* BeSe in P42/mnm: DFT (r2SCAN) incompressibility 74 GPa; vs measured: BeSe (zinc blende (B3), F-43m): bulk modulus 92.2 GPa (powder, 300 K)
* trigonal Sc3Zn2Ga in P-3m1, trigonal: hybrid DFT (HSE06) incompressibility 81 GPa
* tetragonal WIr2Ga in P4/mmm, tetragonal: PET-OMat-S (machine-learned potential) incompressibility 254 GPa
* hexagonal SrHOBr in P63mc, hexagonal: SevenNet-0 (machine-learned potential) incompressibility 32 GPa